crystal	space group	case	functional	result	measured
Ta	Pm3̄n, no. 223	-	DFT (r2SCAN)	length of lattice vector a 5.293 angstrom; volumetric mass density 16.21 g/cc; mean nearest-neighbor separation 2.725 angstrom; minimum pair distance r_min around Ta sites 2.647 angstrom	a = 5.281 Å (A15 (beta-W type), 85 K, powder X-ray diffraction); Ta (Im-3m): density = 16600 kg/m³, or 16.6 g/cm³ (at STP)
SrIrRhO₆	P312, no. 149	-	DFT (r2SCAN)	length of lattice vector a 5.253 angstrom; lattice parameter c 5.238 angstrom; volumetric mass density 6.350 g/cc; mean nearest-neighbor separation 2.008 angstrom	-
TiCo5	Cm	-	DFT (PBEsol)	length of lattice vector a 9.115 angstrom; unit cell dimension b 2.540 angstrom; lattice parameter c 5.870 angstrom; volumetric mass density 8.673 g/cc; mean nearest-neighbor separation 2.415 angstrom; conventional-cell β 105.2 deg	-
BaSrAgBi	F4̄3m, no. 216	-	hybrid DFT (HSE06)	length of lattice vector a 8.268 angstrom; volumetric mass density 6.366 g/cc; mean nearest-neighbor separation 3.580 angstrom	-
Pb₂SnSSe₂	P3̄m1, no. 164	-	DFT (r2SCAN)	length of lattice vector a 4.284 angstrom; lattice parameter c 10.50 angstrom; volumetric mass density 7.197 g/cc; mean nearest-neighbor separation 3.005 angstrom	-
RuO₄	C2/c, no. 15	at a pressure of 3 GPa	HSE06+D3	length of lattice vector a 8.924 angstrom; unit cell dimension b 4.242 angstrom; lattice parameter c 8.149 angstrom; volumetric mass density 3.980 g/cc; mean nearest-neighbor separation 1.668 angstrom; minimum first-shell distance around Ru 1.667 angstrom	RuO4 (monoclinic, C2/c) at ambient pressure: density = 3.29 g/cm³ (298 K)
Y₂CBrCl	P1, no. 1	-	HSE06+D3	length of lattice vector a 6.433 angstrom; unit cell dimension b 6.434 angstrom; lattice parameter c 9.884 angstrom; volumetric mass density 4.390 g/cc; mean nearest-neighbor separation 2.634 angstrom	-
TiFe₂Al	P4/mmm, no. 123	-	DFT (PBEsol)	length of lattice vector a 2.893 angstrom; lattice parameter c 5.719 angstrom; volumetric mass density 6.470 g/cc; mean nearest-neighbor separation 2.495 angstrom; minimum first-shell distance around Fe 2.494 angstrom; longest Fe–neighbour distance in the first coordination sphere 2.498 angstrom	-
Mo₂SSe₃	Pmm2, no. 25	-	rVV10	length of lattice vector a 3.320 angstrom; unit cell dimension b 12.98 angstrom; lattice parameter c 5.748 angstrom; volumetric mass density 6.179 g/cc; mean nearest-neighbor separation 2.523 angstrom	-
C5H10N10O2	P-1	-	HSE06+D3	length of lattice vector a 7.294 angstrom; unit cell dimension b 7.932 angstrom; lattice parameter c 10.18 angstrom; volumetric mass density 1.434 g/cc; mean nearest-neighbor separation 1.130 angstrom; minimum first-shell distance around H 1.031 angstrom	a = 7.296, b = 7.97, c = 10.126 Å (single crystal, 100 K, single-crystal X-ray diffraction, on the paper's own axes)
GeI₃	R3̄, no. 148	-	HSE06+D3	length of lattice vector a 7.424 angstrom; lattice parameter c 23.45 angstrom; volumetric mass density 4.037 g/cc; mean nearest-neighbor separation 2.500 angstrom	-
Pt3AgCu4	Pmm2	-	DFT (r2SCAN)	length of lattice vector a 2.721 angstrom; unit cell dimension b 7.536 angstrom; lattice parameter c 5.370 angstrom; volumetric mass density 14.28 g/cc; mean nearest-neighbor separation 2.573 angstrom; minimum first-shell distance around Cu 2.554 angstrom	-